PBE gives wurtzite BN a hole mass (harmonic mean over directions) of 0.694 m_e.
PBE gives Ni2Ga3 (space group No. 164) ((0001)-plane biaxial strain: +2%, cell clamped out of plane) a density of states within about 0.2 eV of the Fermi level of 0.298 states/eV per atom.
LDA gives K2Mg2SbP (space group Imma) a calculated band gap of 1.54 eV.
PET-MAD-S 1.6 (machine-learned potential) gives IrCu (space group P-6m2) (remark: without LO-TO splitting) a top optical phonon of 249 cm-1.
PBEsol gives KInSe2 (space group No. 140) a volume of 27.8 Å³/atom. Experiment gives KInSe2 (C2/c) a volume of 31.17 Å³/atom (diffraction).
PBE gives delta-TiH2 (space group Fm-3m) (at 4 GPa) a lowest optical phonon at the zone centre (negative if imaginary) of 1150 cm⁻¹.
PBEsol gives RbKTe (space group No. 216) a volume of 47.3 Å³/atom.
SCAN predicts that HfScCo4Si4 (space group No. 65) has a density of states within about 0.4 eV of the Fermi level of 0.439 states/eV per atom.